Simulation summary

formula  space group  case  method  remark  result  expt.
MnSbSe2I  C2/m  spins alternating (001) planes  mBJ  -  largest local spin magnetic moment μ_spin 4.291 μB  -
Ca2Co3Si4  Ibam  -  GGA-PBE  -  largest local spin magnetic moment μ_spin 0.000 μB  -
LaMnAsO  P4/nmm  at 4 GPa  DFT-LDA  -  largest local spin magnetic moment μ_spin 2.814 μB  LaMnAsO (ZrCuSiAs type, P4/nmm) at ambient pressure: ordered moment = 3.34 μB (for Mn, G-type antiferromagnetic, approximate value)
Co₅SbO₁₂  C2/m  -  HSE06 hybrid DFT  -  largest local spin magnetic moment μ_spin 1.146 μB  -
Mn₃Li₁₀F₁₆  R3̄m  -  r2SCAN meta-GGA  -  largest local spin magnetic moment μ_spin 4.580 μB  -
MnS  R3̄m  +0.8% biaxial strain parallel to (0001)  GGA-PBE  -  largest local spin magnetic moment μ_spin 4.091 μB  unstrained MnS (α, Fm-3m): ordered moment = 5 μB (for Mn, low temperature, neutron diffraction)
Mn₃Cd₃B₄O₁₂  R3  -  r2SCAN meta-GGA  -  largest local spin magnetic moment μ_spin 4.520 μB  -
H₂MnO₂  C2/m  -  r2SCAN+rVV10  -  largest local spin magnetic moment μ_spin 4.247 μB  H2MnO2 (P-3m1): ordered moment = 4.95 μB (for Mn, at a low temperature)
Na6MnCl8  Fm-3m  +3% uniaxial strain along [110], other dimensions held  GGA-PBEsol  -  largest local spin magnetic moment μ_spin 4.340 μB; total energy per atom referenced to zero strain 2.365 meV/atom; σ_uniaxial (tensile > 0) 1.058 GPa  -
CoTi₅Sb₂  I4/mcm  -  GGA-PBE  -  largest local spin magnetic moment μ_spin 0.000 μB  -
Zn₇EuRb₂  Cmcm  -  PBE+U  -  largest local spin magnetic moment μ_spin 6.750 μB  -
Mn₂Zr₄C  Fd3̄m  -  GGA-PBE  -  largest local spin magnetic moment μ_spin 2.380 μB  -
Ba2SrIrO6  Fm-3m  -1% uniaxial strain along [001]  r2SCAN meta-GGA  not the ground state  largest local spin magnetic moment μ_spin 1.650 μB  -
beta-V₂Mn₂O₇  -  -1.2% uniaxial deformation along [010]  SCAN  -  largest local spin magnetic moment μ_spin 4.341 μB  unstrained V2Mn2O7 (alpha, triclinic, P-1): ordered moment = 5.19 μB (single crystal, for Mn, 4 K, single-crystal neutron diffraction refinement)
MnMgTe₂  R3m  -  GGA-PBEsol  not the ground state  largest local spin magnetic moment μ_spin 4.333 μB; directionally averaged hole effective mass (harmonic mean) 0.304 m₀  -
WVNbHfO₈  Pmmm  -  HSE06 hybrid DFT  -  largest local spin magnetic moment μ_spin 1.525 μB  -